Simulation summary

GaAlSb2 [R3m, No. 160] / HSE06@PBE / calculated smallest direct gap: 0.841 eV
hafnium(IV) selenide (HfSe2), sheet, in-plane strain: -0.8%, biaxial / PBEsol / calculated smallest direct gap: 1.368 eV
LuAlO3 [Imma], +1.5% shear strain between [100] and [010] / PBE0@PBE / calculated smallest direct gap: 7.118 eV
Li2HfWO6 [R3, No. 146] / PBEsol / calculated smallest direct gap: 3.006 eV
Ge3Si3N8 [R3, No. 146], (0001) plane strained biaxially by -2.4% / LDA / calculated smallest direct gap: 3.231 eV
SnSiO4 [Cmmm, No. 65], (001) plane strained biaxially by -1.5% / GW (G₀W₀@PBE) / calculated smallest direct gap: 4.487 eV
ZrTiO4 [I-4m2], +1% biaxial strain in the (001) plane / GW (G₀W₀@PBEsol) / calculated smallest direct gap: 4.248 eV; vs observed: unstrained ZrTiO4 (alloy, Pbcn): band gap = 3.65 eV (diffuse reflectance at room temperature)
MgBeSe2 [P63mc, No. 186] / HSE06@PBE / calculated smallest direct gap: 3.558 eV
CsLiNb2O6 [R3m, No. 160] / PBE / calculated smallest direct gap: 3.064 eV
Hf3ZrO8 [P-4m2, No. 115], (001) plane strained biaxially by +1.2% / PBE0@PBE / calculated smallest direct gap: 6.999 eV
zinc-blende AlAs [F-43m], -3% biaxial strain in the (001) plane / GW (G₀W₀@PBE) / calculated smallest direct gap: 2.613 eV; vs observed: unstrained AlAs (F-43m): smallest direct gap = 3.0 eV (approximate)
GeSi3 [Cm, No. 8], +0.75% [100] uniaxial strain / GLLB-SC / calculated smallest direct gap: 1.081 eV
CuBiNCl [R3m] / LDA (remark: doubtful: the gap is so narrow that the bands may be crossed or inverted) / calculated smallest direct gap: 0.319 eV
SnGeSi2O8 [C2, No. 5], biaxially strained by +2.4% in the (100) plane, cell otherwise fixed / SCAN / calculated smallest direct gap: 3.830 eV
Ca2TiSnO6 [P4/mmm] / HSE06 / calculated smallest direct gap: 4.571 eV
As2Te3 [C2/m] / revPBE+D3(BJ) (remark: doubtful: the gap is so narrow that the bands may be crossed or inverted) / calculated smallest direct gap: 0.401 eV; vs observed: band gap = 1.0 eV (298 K)
Sn4S5Se3 [R3m, No. 160] / HSE06@PBE / calculated smallest direct gap: 1.237 eV; vs observed: SnS1.25Se0.75 (alloy, P-3m1): optical gap = 1.71 eV (300 K, piezoreflectance)
K2FBr [Amm2], at 8 GPa / AM05 / calculated smallest direct gap: 4.271 eV
Sr2ZrSnS6 [P-3m1, No. 164], pressure: 4.5 GPa / HSE06 / calculated smallest direct gap: 0.976 eV
Pb6Se5Te [P3m1, No. 156] / r2SCAN / calculated smallest direct gap: 1.160 eV
B6N5P [Cm], +2.4% biaxial strain in the (001) plane / HSE06@PBE / calculated smallest direct gap: 3.156 eV
KSrI3 [P4/mbm, No. 127] / PBE+D3+SOC / calculated smallest direct gap: 3.284 eV
boron antimonide (BSb), sheet / r2SCAN / calculated smallest direct gap: 0.452 eV
K2TeOF4 [Cmcm, No. 63], pressure: 20 GPa / PBEsol / calculated smallest direct gap: 3.917 eV